When In$_{2}$GaAlO$_{6}$ (#187) (under biaxial strain of -1.5% in the (0001) plane) is calculated with HSE06@PBE, the computed smallest valence-to-conduction band gap at the same k-point is 3.946 eV.

We ran HSE06@PBE on corundum-type In2O3 (R-3c) and found that its computed smallest valence-to-conduction band gap at the same k-point is 2.644 eV. In the lab, In2O3 (cubic bixbyite, Ia-3) shows a band gap of 2.7 eV (single crystal, photoemission).

When Sb$_{2}$Se$_{3}$ (#62) is calculated with LDA, the computed smallest valence-to-conduction band gap at the same k-point is 0.741 eV. In the lab, it shows a smallest direct gap of 1.17 eV (orthorhombic, 298 K).

When Y2HfGeO7 (Cm) is calculated with LDA, the computed smallest valence-to-conduction band gap at the same k-point is 2.322 eV.

When HfTiNi$_{2}$Sn$_{2}$ (#31) (under biaxial strain of +4.5% in the (100) plane) is calculated with HSE03 (remark: doubtful: the gap is so narrow that the bands may be crossed or inverted), the computed smallest valence-to-conduction band gap at the same k-point is 0.090 eV.

We ran PBEsol on GeSi$_{3}$O$_{8}$ (#5) ([010] axis strained uniaxially by -0.5%) and found that its computed smallest valence-to-conduction band gap at the same k-point is 4.769 eV.

We ran r²SCANh on SnO$_{2}$ (#154) and found that its computed smallest valence-to-conduction band gap at the same k-point is 3.118 eV. Experiment gives SnO2 (P42/mnm) a band gap of 3.6 eV (0 K).

We ran GLLB-SC on Al$_{4}$PSbAs$_{2}$ (#82) (under biaxial strain of +2.4% in the (001) plane) and found that its computed smallest valence-to-conduction band gap at the same k-point is 1.793 eV.

When an atomically thin sheet of Hf$_{3}$S$_{5}$Se is calculated with HSE06, the computed smallest valence-to-conduction band gap at the same k-point is 2.041 eV.

We ran HSE06 on ZrSi$_{4}$C$_{5}$ (#160) and found that its computed smallest valence-to-conduction band gap at the same k-point is 1.304 eV.

When 10H-ZnS (#186) is calculated with HSE06+D3(BJ)-ATM, the computed smallest valence-to-conduction band gap at the same k-point is 3.257 eV. Measurements on ZnS (zincblende, F-43m) find a band gap of 3.66 eV (300 K).

When PI3 (P63) is calculated with HSE06@PBE, the computed smallest valence-to-conduction band gap at the same k-point is 2.772 eV.